Calculated properties

r2SCAN predicts that monoclinic As$_{3}$Ga$_{2}$In (space group No. 6) (Pm-ordered, unlike-pair fraction 50%) has an a of 7.126 Å, a lattice constant b of 4.108 Å, a lattice constant c of 10.07 Å, a ρ of 5.398 g cm⁻³, an average nearest-neighbor distance of 2.483 Å and a conventional-cell β of 90.18 deg.

PBE gives V3Mn2SbAs3 (space group P2/m) an a of 9.246 Å, a lattice constant b of 3.293 Å, a lattice constant c of 9.616 Å and a conventional-cell β of 90.80 deg.

PBE gives trigonal AgGa$_{2}$LiSi$_{2}$ (space group No. 164) (at p = 6 GPa) an a of 4.093 Å, a lattice constant c of 6.635 Å, a ρ of 5.356 g cm⁻³, an average nearest-neighbor distance of 2.535 Å, a distance from gallium to the closest atom in its first coordination shell of 2.440 Å and a longest Ga bond length in the first coordination shell of 2.662 Å.

PBE predicts that monoclinic ordered Pb$_{2}$ZnSe$_{0.5}$Te$_{2.5}$ (space group No. 6) (ε$_{biax}$ = -0.8% in the (010) plane) has an a of 7.711 Å, a lattice constant b of 4.479 Å, a lattice constant c of 12.24 Å, a ρ of 6.790 g cm⁻³, an average nearest-neighbor distance of 2.845 Å and a distance from zinc to the closest atom in its first coordination shell of 2.588 Å.

Experiment gives Ge2N2O (Cmc21) a = 9.312, b = 5.755, c = 5.105 Å (time-of-flight neutron diffraction, on the paper's own axes). PBEsol gives orthorhombic Ge$_{2}$N$_{2}$O (space group No. 36) an a of 9.343 Å, a lattice constant b of 5.782 Å, a lattice constant c of 5.127 Å, a ρ of 4.539 g cm⁻³ and a longest Ge bond length in the first coordination shell of 1.836 Å.

Experiment gives unstrained BN (wurtzite (B4), P63mc) a = 2.55, c = 4.215 Å (X-ray powder diffraction). Experiment gives unstrained BN (wurtzite, P63mc) a density of 3.48 g/cm³ (300 K). PBE gives w-BN (ε$_{biax}$ = -2.4% in the (0001) plane) an a of 2.492 Å, a lattice constant c of 4.234 Å, a ρ of 3.620 g cm⁻³, an average nearest-neighbor distance of 1.535 Å, a distance from nitrogen to the closest atom in its first coordination shell of 1.535 Å and a longest N bond length in the first coordination shell of 1.582 Å.

PBE gives WGeSi (space group I4mm) an a of 3.284 Å, a lattice constant c of 8.075 Å, a ρ of 10.85 g cm⁻³ and an average nearest-neighbor distance of 2.646 Å.

r2SCAN predicts that monoclinic PdPtTe$_{4}$ (space group No. 14) ([001] axis strained uniaxially by -2.4%) has an a of 6.733 Å, a lattice constant b of 6.722 Å, a lattice constant c of 6.483 Å, a ρ of 9.190 g cm⁻³, an average nearest-neighbor distance of 2.709 Å and a distance from tellurium to the closest atom in its first coordination shell of 2.704 Å.

PBEsol gives orthorhombic AuNi$_{5}$Zn$_{6}$ (space group No. 47) ([100] axis strained uniaxially by +1%) an a of 3.417 Å, a lattice constant b of 5.331 Å, a lattice constant c of 8.001 Å, a ρ of 10.06 g cm⁻³, an average nearest-neighbor distance of 2.515 Å and a distance from zinc to the closest atom in its first coordination shell of 2.485 Å.

PBEsol gives rhombohedral Co$_{8}$NbTa$_{2}$Ti (space group No. 160) an a of 4.682 Å, a lattice constant c of 22.94 Å, a ρ of 11.14 g cm⁻³ and an average nearest-neighbor distance of 2.447 Å.

PBEsol gives Co3Au3Sn2 (space group P-6m2) (+3% biaxial strain in the (0001) plane) an a of 5.968 Å, a lattice constant c of 4.150 Å, a ρ of 13.04 g cm⁻³, an average nearest-neighbor distance of 2.671 Å, a distance from tin to the closest atom in its first coordination shell of 2.616 Å and a longest Sn bond length in the first coordination shell of 2.987 Å.

PBE gives trigonal N$_{3}$Sc$_{2}$Y (space group No. 164) (at p = 6 GPa) an a of 3.253 Å, a lattice constant c of 15.93 Å, a ρ of 5.024 g cm⁻³, an average nearest-neighbor distance of 2.284 Å, a distance from yttrium to the closest atom in its first coordination shell of 2.366 Å and a longest Y bond length in the first coordination shell of 2.366 Å.

PBEsol predicts that monoclinic Si$_{2}$Sn (space group No. 8) has an a of 15.18 Å, a lattice constant b of 4.088 Å, a lattice constant c of 9.782 Å, a ρ of 3.980 g cm⁻³, an average nearest-neighbor distance of 2.431 Å and a conventional-cell β of 106.0 deg.

rev-vdW-DF2 gives orthorhombic B$_{7}$InN$_{8}$ (space group No. 38) (at p = 2 GPa) an a of 2.589 Å, a lattice constant b of 12.57 Å, a lattice constant c of 9.349 Å, a ρ of 3.300 g cm⁻³, an average nearest-neighbor distance of 1.479 Å and a distance from nitrogen to the closest atom in its first coordination shell of 1.346 Å.

PBE+D3(BJ) predicts that trigonal Al$_{3}$B$_{3}$N$_{5}$P (space group No. 156) has an a of 2.977 Å, a lattice constant c of 18.57 Å, a ρ of 2.498 g cm⁻³, an average nearest-neighbor distance of 1.726 Å, a distance from nitrogen to the closest atom in its first coordination shell of 1.719 Å and a longest N bond length in the first coordination shell of 1.719 Å.

In experiments on Ge (P63/mmc), a = 3.986, c = 6.577 Å (nanostructure, synchrotron X-ray diffraction). In experiments on Ge (diamond, Fd-3m), the density is 5.32 g/cm³ (298 K). PBEsol gives 2H-Ge an a of 4.008 Å, a lattice constant c of 6.607 Å, a ρ of 5.249 g cm⁻³, an average nearest-neighbor distance of 2.459 Å, a distance from germanium to the closest atom in its first coordination shell of 2.459 Å and a longest Ge bond length in the first coordination shell of 2.472 Å.